Computed values

tetragonal Ni-Cu-Al compound NiCuAl2 (space group P4/mmm), (001) biaxial strain, ε = +3.6% / MACE-MPA-0 (machine-learned potential) (remark: without LO-TO splitting) / highest-frequency Γ mode without LO–TO splitting: 349 cm⁻¹
tetragonal ZnBi2O6 (zinc bismuth oxide) (space group P4_2/mnm) / SevenNet-l3i5 (machine-learned potential) (remark: without LO-TO splitting) / highest-frequency Γ mode without LO–TO splitting: 604 cm⁻¹
cubic tungsten trioxide, (001) biaxial strain, ε = -1% / DFT-PBEsol (remark: without LO-TO splitting) / highest-frequency Γ mode without LO–TO splitting: 603 cm⁻¹
cubic lithium antimonide (space group Fm-3m), (111) in-plane biaxial strain of +2.4%, no out-of-plane cell relaxation / DFT-PBE (remark: without LO-TO splitting) / highest-frequency Γ mode without LO–TO splitting: 333 cm⁻¹
tetragonal AsBaPZn2 (space group P4mm) / PET-MAD-S 1.6 (machine-learned potential) (remark: without LO-TO splitting) / highest-frequency Γ mode without LO–TO splitting: 300 cm⁻¹
Ni4Si3Ge (space group Pm) / PET-OMat-S (machine-learned potential) (remark: without LO-TO splitting) / highest-frequency Γ mode without LO–TO splitting: 391 cm⁻¹
rhombohedral calcium chloride (space group R-3m), fixed CdCl2 cell / PBE+D3(BJ) (remark: without LO-TO splitting) / highest-frequency Γ mode without LO–TO splitting: 285 cm⁻¹
MgZnO2 (space group Pmc21), +3% uniaxial strain along [100], other dimensions held / rigid-ion Morse (force field) (remark: without LO-TO splitting) / highest-frequency Γ mode without LO–TO splitting: 615 cm⁻¹
trigonal platinum disulfide (space group P-3m1), (0001) biaxial strain, ε = -0.8% / r2SCAN+D3(BJ)-ATM (remark: doubtful: it relaxed to a cell whose proportions differ from the given one's by over 8%; without LO-TO splitting) / highest-frequency Γ mode without LO–TO splitting: 348 cm⁻¹; vs expt.: PtS2 (P-3m1): highest zone-centre phonon = 343 cm⁻¹ (film, Raman)
monoclinic ordered W0.25Mo0.75N (space group C2/m) / DFT-PBE (remark: without LO-TO splitting) / highest-frequency Γ mode without LO–TO splitting: 605 cm⁻¹
tetragonal Ga2TaNbO8 (gallium tantalum niobium oxide) (space group I-4m2) / MACE-MPA-0 (machine-learned potential) (remark: without LO-TO splitting) / highest-frequency Γ mode without LO–TO splitting: 895 cm⁻¹
trigonal Cd3SSeTe (space group P3m1), (0001) biaxial strain, ε = +1.5% / DFT (r2SCAN) (remark: without LO-TO splitting) / highest-frequency Γ mode without LO–TO splitting: 264 cm⁻¹
orthorhombic Mn-Fe-Pt-Ni compound MnFePt2Ni4 (space group Pmm2) / PET-OMat-S (machine-learned potential) (remark: without LO-TO splitting) / highest-frequency Γ mode without LO–TO splitting: 260 cm⁻¹
CdSiCS (space group P3m1) / MACE-MPA-0 (machine-learned potential) (remark: without LO-TO splitting) / highest-frequency Γ mode without LO–TO splitting: 474 cm⁻¹
rhombohedral Li2O6SbTa (space group R3), applied [0001]–[11-20] shear of +4.5% / DFT-PBEsol (remark: without LO-TO splitting) / highest-frequency Γ mode without LO–TO splitting: 850 cm⁻¹
ScYO3 (space group R32) / SevenNet-l3i5 (machine-learned potential) (remark: without LO-TO splitting) / highest-frequency Γ mode without LO–TO splitting: 580 cm⁻¹
wurtzite magnesium oxide / DFT-PBEsol (remark: without LO-TO splitting) / highest-frequency Γ mode without LO–TO splitting: 519 cm⁻¹; vs expt.: MgO (rocksalt, Fm-3m): highest zone-centre phonon = 396 cm⁻¹ (single crystal, 300 K, infrared spectroscopic ellipsometry)
Ti2NbVO8 (space group Cmm2) / MACE-MPA-0 (machine-learned potential) (remark: without LO-TO splitting) / highest-frequency Γ mode without LO–TO splitting: 763 cm⁻¹
matlockite-type BrFSr, [110] axis strained uniaxially by -2% / DFT-PBE (remark: without LO-TO splitting) / highest-frequency Γ mode without LO–TO splitting: 283 cm⁻¹
monoclinic In5GaN6 (indium gallium nitride) (space group Pm) / PET-OMat-S (machine-learned potential) (remark: without LO-TO splitting) / highest-frequency Γ mode without LO–TO splitting: 586 cm⁻¹
perovskite AlNTi3, at 6 GPa / DFT (LDA) (remark: without LO-TO splitting) / highest-frequency Γ mode without LO–TO splitting: 710 cm⁻¹
BiAsO4 (space group Cmmm) / MACE-MPA-0 (machine-learned potential) (remark: without LO-TO splitting) / highest-frequency Γ mode without LO–TO splitting: 690 cm⁻¹
MoSSe, sheet, +3% biaxial strain in its plane / vdW-DF-cx (remark: without LO-TO splitting) / highest-frequency Γ mode without LO–TO splitting: 421 cm⁻¹
monoclinic Fe-Pt-Ni compound Fe5Pt3Ni4 (space group Pm) / EAM (force field) (remark: without LO-TO splitting) / highest-frequency Γ mode without LO–TO splitting: 279 cm⁻¹